MACE-MPA-0 (machine-learned potential) run on In₃Al₂P₃Sb₂ (Imm2, orthorhombic), -0.5% uniaxial strain along [100] finished: volume per atom = 27.4 Å³/atom
DFT (PBEsol) run on Pb₃CdSnS₅ (lead cadmium tin sulfide) (R3m, rhombohedral) finished: volume per atom = 24.0 Å³/atom
SevenNet-0 (machine-learned potential) run on Mg2CrTaN4 (P2/m), -0.75% uniaxial strain along [100] finished: volume per atom = 10.4 Å³/atom
rVV10 run on In3Te4 (R-3m), -1.6% uniaxial strain along [1-100] finished: volume per atom = 32.3 Å³/atom
hybrid DFT (HSE06) run on wurtzite gallium monophosphide (P6₃mc, hexagonal) finished: volume per atom = 20.3 Å³/atom [measured: GaP (F-43m): volume = 20.24 Å³/atom (diffraction)]
DFT (PBEsol) run on Mo₃Pt₁₂Al intermetallic (P4/mmm, tetragonal) finished: volume per atom = 15.0 Å³/atom
DFT-LDA run on L12 Mn₃Ge finished: volume per atom = 11.3 Å³/atom
PET-MAD-S 1.6 (machine-learned potential) run on Cu3AuSn6 (R-3m) finished: volume per atom = 21.6 Å³/atom
DFT (PBEsol) run on Sr3WS6 (C2/m) finished: volume per atom = 24.8 Å³/atom
PET-OMat-S (machine-learned potential) run on Cr₄Mo₃ intermetallic (C2/m, monoclinic) finished: volume per atom = 13.5 Å³/atom
PET-OMat-S (machine-learned potential) run on Ni3Se4 (Fd-3m) finished: volume per atom = 17.7 Å³/atom [measured: Ni3Se4 (C2/m): volume = 16.79 Å³/atom (diffraction)]
PET-MAD-S 1.6 (machine-learned potential) run on Ba₃Ge₄ (barium germanide) (Cmmm, orthorhombic), -0.5% biaxial strain in the (001) plane finished: volume per atom = 31.2 Å³/atom [measured: unstrained Ba3Ge4 (Cmmm): volume = 31.12 Å³/atom (diffraction)]